Calculations on FeK2O3 (Cmcm) with HSE yield a bandgap calculated with the HSE06 hybrid functional of 1.84 eV.

Calculations on Cs3RbSe2 (Pmc21) with r²SCAN+rVV10 yield a heat of formation of -1.31 eV atom⁻¹.

With r²SCAN, we obtain for Cu3BO3 (R32) a mass per unit volume of 5.79 g/cm3, an energy of cohesion of 4.81 eV atom⁻¹ and a density of states at the Fermi energy of 0.318 per eV per atom.

With HSE, we obtain for HfO6Zr2 (P21/c) a calculated direct gap E_g^dir of 5.34 eV.

With r²SCAN, we obtain for La2Pd2Sn (P4/mbm) a net spin moment of 0.00 μB per atom.

Calculations on BaHgSiTe4 (I-4) with HSE06+D3 yield a heat of formation of -0.70 eV atom⁻¹.

With GGA-PBE, we obtain for alpha-CsSb (P212121) a mass per unit volume of 4.24 g/cm3, a signed distance to the hull of all other phases (positive above) of -35 meV/atom and an energy of cohesion of 2.17 eV atom⁻¹. In the lab, it shows a density of 4.58 g/cm³ (X-ray).

With the Bethe-Salpeter equation (on r²SCAN's bands), we obtain for ClCsF4 (Immm) (gap: HSE06) a BSE binding energy of the lowest singlet exciton of 3.868 eV, an E(first bright exciton) − E(S_1) of 2006 meV, a first bright exciton's total oscillator strength of 0.21 per nm³, an oscillator strength of the first bright exciton along its strongest polarization direction of 0.6 per nm³ and an exciton singlet–triplet splitting of 788.9 meV.

Calculations on o-FeLuO3 with r²SCANh yield a heat of formation of -2.87 eV atom⁻¹.

Calculations on Cl8Li6Ni (Fm-3m) with r²SCAN yield a net spin moment of 0.00 μB per atom.

Calculations on BaCoO2 (I-42d) with r²SCAN+U yield a mass per unit volume of 6.08 g/cm3.

With r²SCAN, we obtain for AsKZn (P-6m2) a mass per unit volume of 3.76 g/cm3, a signed distance to the hull of all other phases (positive above) of 9 meV/atom and an energy of cohesion of 2.33 eV atom⁻¹.

With r²SCAN, we obtain for CsCdH3 (Pm-3m) a net spin moment of 0.00 μB per atom.

With r²SCAN+rVV10 with independent particles and HSE06's gap, at 589 nm, we obtain for BaS4Sr (C2) (gap: HSE06, wavelength: 589, thickness: 500) a real part of the refractive index at 589 nm (provided the direct gap exceeds the photon energy) of 2.31 and an optical birefringence at λ = 589 nm (provided ħω is below the direct bandgap) of 0.513.

With r²SCAN, we obtain for AlB4Ta (P6/mmm) a net spin moment of 0.00 μB per atom.

With r²SCAN, we obtain for InLaPd2 (R-3m) (ISPIN = 1) a cell volume per atom of 22.3 Å3/atom. Experiment gives InLaPd2 (P63/mmc) a volume of 21.84 Å³/atom (293 K, diffraction).